DFT results

| Compound | Symmetry | Case | experimental value | Functional | Remark | Result |
|---|---|---|---|---|---|---|
| ordered GaP$_{0.75}$As$_{0.25}$ | Cm | under uniaxial strain of -1.5% in the [010] direction | - | DFT (PBE) | - | m$_{e}$* 0.09 m_0 |
| tungsten sulfide WS$_{2}$ | - | sheet, +6% uniaxial strain along the shortest lattice vector | - | DFT (PBE) | - | N(E) within ~0.2 eV of E$_{F}$ 0.364 states/eV per atom; strain energy per atom 28.00 meV per atom; uniaxial stress as force per unit width (positive for tension) 4.569 N/m |
| barium titanium tin oxide Ba$_{2}$TiSnO$_{6}$ | Fm-3m | - | - | HSE06 hybrid DFT | - | computed bandgap energy 4.59 eV |
| argutite (GeO$_{2}$) | - | at 5 gigapascals | GeO2 (rutile-type, P42/mnm) at ambient pressure: highest zone-centre phonon 873 cm⁻¹ (300 K, micro-Raman spectroscopy) | DFT (PBE) | without LO-TO splitting | highest-frequency Γ mode without LO–TO splitting 816 1/cm |
| 1T-TiSe$_{2}$ | P-3m1 | - | C33 39 GPa (trigonal, single crystal, inelastic neutron scattering), C44 14.3 GPa (trigonal, single crystal, inelastic neutron scattering) | PBE+D3(BJ) | - | elastic stiffness constant C$_{13}$ 18.10 GPa; elastic stiffness constant C$_{33}$ 63.31 GPa; elastic stiffness constant C$_{44}$ 23.12 GPa; Poisson's ratio ν$_{H}$ in the Hill approximation 0.213 |
| Mg2Cd2Te3Se | C2 | -0.5% biaxial strain in the (001) plane | - | HSE06@PBE | - | computed bandgap energy 2.21 eV |
| ordered Zn$_{0.8}$Hg$_{0.2}$S | I-4m2 | - | - | DFT (PBE) | - | ΔE$_{f}$ -0.66 eV/atom |
| Pb2AlTaO6 | P4/mmm | - | - | HSE06@PBE | - | computed bandgap energy 3.00 eV |
| europium calcium magnesium arsenide EuCa$_{9}$Mg$_{5}$As$_{10}$ | Cm | - | - | PBE+U | - | mean atomic volume 25.4 Å³/atom |
| MnP-type NiGe | - | under uniaxial strain of -2.25% in the [100] direction | - | PET-OMat-S (machine-learned potential) | - | strain energy per atom 1.328 meV per atom; uniaxial normal stress (compression negative) -1.419 GPa |
| In3As2Sb | Cm | - | - | r2SCAN meta-GGA | doubtful: it includes the strain energy of another functional's geometry | ΔE$_{f}$ -0.32 eV/atom |
| ordered Cd$_{0.5}$Hg$_{0.5}$S$_{0.5}$Se$_{0.5}$ | R3m | ε = -1.5% along [0001], all other strain components zero | - | DFT (PBE) | - | computed bandgap energy 0.00 eV |
| ordered Co$_{3}$Sn$_{0.5}$Ge$_{0.5}$C | P4/mmm | - | - | DFT (PBEsol) | - | mean atomic volume 10.5 Å³/atom |
| gallium aluminum arsenide Ga$_{2}$AlAs$_{3}$ | P3m1 | - | - | PET-OMat-S (machine-learned potential) | - | ΔE$_{f}$ -0.38 eV/atom |
| cesium platinum carbide Cs$_{2}$PtC$_{2}$ | P-3m1 | - | volume 28.71 Å³/atom (diffraction) | DFT (PBE) | - | mean atomic volume 30.1 Å³/atom |
| stannite Cu$_{2}$MnSnS$_{4}$ | I-42m | - | saturation moment per atom 0.5875 μB (in a saturating field, 1.4 K, vibrating-sample magnetometry) | DFT-LDA | - | magnetization M 0.55 μB/atom |
| CsCl-type RbBr | Pm-3m | - | - | DFT (PBE) | - | m$_{e}$* 0.33 m_0 |
| spinel HgAl$_{2}$S$_{4}$ | - | same cell size and shape as HgCr$_{2}$S$_{4}$ | - | HSE06 hybrid DFT | - | computed bandgap energy 2.51 eV |
| BaCaTi2O6 | P4mm | - | - | DFT (PBEsol) | - | calculated density 5.072 g cm⁻³; mean nearest-neighbour distance 2.058 Å; lattice parameter a 3.907 Å; length of lattice vector c 7.916 Å; mean distance between the calcium site and the 12 closest atoms 2.727 Å |
| CuPt-ordered GaP$_{0.5}$As$_{0.5}$ | - | under uniaxial strain of +3% in the [0001] direction | GaP0.5As0.5 (alloy, F-43m): smallest direct gap 2.04 eV (polycrystal, 1e+17 carriers per cm³, 300 K, electroreflectance) | GW (G₀W₀@PBE) | - | computed minimum direct band gap 1.240 eV |
| CuCd4As3 | P-6m2 | - | - | SCAN | - | N(E) within ~0.2 eV of E$_{F}$ 0.297 states/eV per atom |
| ordered Ta$_{0.4}$Nb$_{0.6}$N | Immm | - | - | LAK | doubtful | N(E) within ~0.2 eV of E$_{F}$ 0.314 states/eV per atom |
| Au3Ag3Sn2 | P-6m2 | - | - | PET-OMat-S (machine-learned potential) | - | mean atomic volume 19.6 Å³/atom |
| Hg8S2Se3Te3 | Pm | - | - | Stillinger-Weber (force field) | - | minimum optical phonon frequency ω$_{min}$ at the Γ point (imaginary modes negative) 29.38 1/cm |
| yttrium zirconium oxide Y$_{2}$ZrO$_{5}$ | Cmcm | - | - | DFT (PBE) | - | ΔE$_{f}$ -3.56 eV/atom |
| Li$_{2}$Ni$_{3}$Ga intermetallic | R-3m | (10-10)-plane biaxial strain: +2% | - | PET-OMat-S (machine-learned potential) | - | mean atomic volume 13.4 Å³/atom |
| ordered Zr$_{0.25}$Ti$_{0.75}$O$_{2}$ | P-4m2 | - | - | GW (G₀W₀@PBEsol) | - | computed minimum direct band gap 3.874 eV |
| AgIn intermetallic | R-3m | - | - | r2SCAN meta-GGA | doubtful: it includes the strain energy of another functional's geometry | ΔE$_{f}$ 0.02 eV/atom |
| vanadium manganese phosphide VMnP | P4/nmm | (110)-plane biaxial strain: +2% | - | DFT (PBE) | - | computed bandgap energy 0.00 eV |
| ordered W$_{0.5}$Mo$_{0.5}$CO | Cm | under uniaxial strain of +2% in the [010] direction | - | PBE+D3(BJ) | - | N(E) within ~0.2 eV of E$_{F}$ 0.322 states/eV per atom; strain energy per atom 5.301 meV per atom; uniaxial normal stress (compression negative) 8.035 GPa |
| ordered ZnSe$_{0.5}$Te$_{0.5}$ | Pmc2$_{1}$ | Pm site ordering, fraction of unlike pairs = 67% | - | DFT-LDA | - | mean atomic volume 24.5 Å³/atom |
| ordered Sc$_{0.75}$In$_{0.25}$N | C2/m | C2/m site ordering, fraction of unlike pairs = 46% | - | PET-OMat-S (machine-learned potential) | - | ΔE$_{f}$ -1.38 eV/atom |